Computed values

[PET-OMat-S (machine-learned potential)] monoclinic Ru-Co-Ni compound RuCo2Ni (Cm), [100]–[010] shear strain: +1.5%: total energy per atom referenced to zero strain = 0.683 meV/atom, tangential stress = 1.216 GPa
[SevenNet-0 (machine-learned potential)] TiRu2Ni3Al4 (P4mm): B0 = 184 GPa
[HSE06+D3(BJ)] rhombohedral Ag2ZrCl6 (silver zirconium chloride) (R-3): calculated electronic band gap = 4.1 eV
[LDA] HgGeSe (P3m1): density of states N(E) averaged over approximately EF ± 0.2 eV = 0.254 states/eV per atom, average band velocity magnitude at EF = 7.640 10⁵ m/s
[SevenNet-0 (machine-learned potential)] MgGeN2 (R-3m): B0 = 187 GPa
[PBEsol] hexagonal ScCo2C (scandium cobalt carbide) (P6222), ε_[1-100] = +1.2%, uniaxial: density of states N(E) averaged over approximately EF ± 0.4 eV = 0.870 states/eV per atom, total energy per atom referenced to zero strain = 1.116 meV/atom, uniaxial tensile stress (negative in compression) = 2.584 GPa
[SOGGA] orthorhombic MgCdTe2 (magnesium cadmium telluride) (Amm2), ε_[010] = +3%, uniaxial: volume = 34 Å³/atom
[PBEsol] cubic PbSnO3 (lead tin oxide) (Pm-3m), lattice fixed to that of PbTiO3: calculated electronic band gap = 2.8 eV; vs experiment: unstrained PbSnO3 (Fd-3m): band gap = 2.8 eV (powder, UV-vis diffuse reflectance)